orthorhombic Sc6O5N [Pmmm, #47] was studied in r²SCAN, where its cell volume per atom equals 11.0 Å^3/atom.

hexagonal ditungsten nitride [P6_3/mmc, #194] was studied in r²SCAN, where its cell volume per atom equals 12.1 Å^3/atom.

MoO(OH) [P21/m] was studied in r²SCAN+U, where its cell volume per atom equals 10.6 Å^3/atom.

rhombohedral Be4B6O12S [R3c, #161] was studied in r²SCAN, where its cell volume per atom equals 7.9 Å^3/atom.

Within HSE06+D3, orthorhombic tin dioxide [Pbca, #61] is found to have a cell volume per atom of 10.6 Å^3/atom. Measurements on SnO2 (P42/mnm) find a volume of 11.91 Å³/atom (diffraction).

orthorhombic CuPt3BS5 [P222_1, #17] was studied in r²SCAN, where its cell volume per atom equals 16.8 Å^3/atom.

trigonal Pr3Ge2Br [P-3m1, #164] was studied in r²SCAN+rVV10, where its cell volume per atom equals 29.4 Å^3/atom.

trigonal Y4Mg3In14Sn3N24 [P3, #143] was studied in r²SCAN, where its cell volume per atom equals 15.0 Å^3/atom.

BaThP2 [R-3m] was studied in r²SCAN, where its cell volume per atom equals 30.1 Å^3/atom.

Within r²SCAN+rVV10, orthorhombic antimony telluride [Pnma, #62] is found to have a cell volume per atom of 33.7 Å^3/atom. In experiments on Sb2Te3 (R-3m), the volume is 31.97 Å³/atom (302 K, diffraction).

Within r²SCAN+rVV10, trigonal InAsSe3 [P3m1, #156] is found to have a cell volume per atom of 24.4 Å^3/atom.

monoclinic FePt2SbO8 [P2, #3] was studied in r²SCAN+U, where its cell volume per atom equals 10.8 Å^3/atom.

K2UO4 [I4/mmm] was studied in HSE06, where its cell volume per atom equals 17.8 Å^3/atom. As measured, it has a volume of 17.62 Å³/atom (diffraction).

Within r²SCAN+rVV10, orthorhombic silicon disulfide [Pna2_1, #33] is found to have a cell volume per atom of 21.5 Å^3/atom. In the lab, SiS2 (I-42d) shows a volume of 21.34 Å³/atom (diffraction).

cubic RuCu7 [Fm-3m, #225] was studied in r²SCAN, where its cell volume per atom equals 11.8 Å^3/atom.

Within r²SCAN+rVV10, BeSe [P63/mmc] is found to have a cell volume per atom of 14.7 Å^3/atom.

Ca2ZrN2 [R-3m] was studied in r²SCAN+rVV10, where its cell volume per atom equals 17.2 Å^3/atom.

Cd2InTaN4 [I-4] was studied in HSE06, where its cell volume per atom equals 15.3 Å^3/atom.

rhombohedral tetraindium tritelluride [R-3m, #166] was studied in vdW-DF-cx, where its cell volume per atom equals 29.8 Å^3/atom. When In4Te3 (Pnnm) is measured, the volume is 31.62 Å³/atom (diffraction).

cubic Lu2HgS4 [Fd-3m, #227] was studied in r²SCAN, where its cell volume per atom equals 24.3 Å^3/atom.

Within r²SCAN, monoclinic YGeSiH4BrF2 [P2/m, #10] is found to have a cell volume per atom of 18.1 Å^3/atom.

Li2Y6N7 [R-3] was studied in r²SCAN, where its cell volume per atom equals 13.7 Å^3/atom.

Within r²SCAN, RbNaMgBr3Cl [Pmc21] is found to have a cell volume per atom of 28.3 Å^3/atom.

SrBe4ZrO7 [P63mc] was studied in r²SCAN, where its cell volume per atom equals 9.4 Å^3/atom.

Within HSE06, trigonal ordered Ga0.2Al0.8N [P3m1, #156] is found to have a cell volume per atom of 10.6 Å^3/atom.

Ba2Zn5O7 [Pmn21] was studied in r²SCAN, where its cell volume per atom equals 13.7 Å^3/atom.

tetragonal LiCuAl4 [P4/mmm, #123] was studied in r²SCAN, where its cell volume per atom equals 15.3 Å^3/atom.

triclinic ZnSn2Cl6 [P-1, #2] was studied in r²SCAN, where its cell volume per atom equals 28.1 Å^3/atom.

cubic Nb4C3N [Pm-3m, #221] was studied in r²SCAN, where its cell volume per atom equals 11.1 Å^3/atom.

Within r²SCAN+U+rVV10, MgTiCl6 [P-31m] is found to have a cell volume per atom of 24.9 Å^3/atom.

Within r²SCAN+rVV10, orthorhombic Mg2CdTe3 [Imm2, #44] is found to have a cell volume per atom of 33.8 Å^3/atom.

rhombohedral Cs3Hf3Ge3SbO16 [R3m, #160] was studied in r²SCANh, where its cell volume per atom equals 21.0 Å^3/atom.